gamma-WAg<sub>2</sub>O<sub>4</sub>, based on the r2SCAN crystal structure by DD-RSH-CAM with spin-orbit coupling => theoretical least direct gap 4.54 eV; vs expt.: band gap 3.21 eV (powder, diffuse reflectance)
monoclinic BiTl<sub>2</sub>P<sub>2</sub>S<sub>7</sub> (space group C2/c, monoclinic), cell and ions relaxed in r2SCAN+rVV10 by G0W0 from r²SCAN => theoretical least direct gap 3.24 eV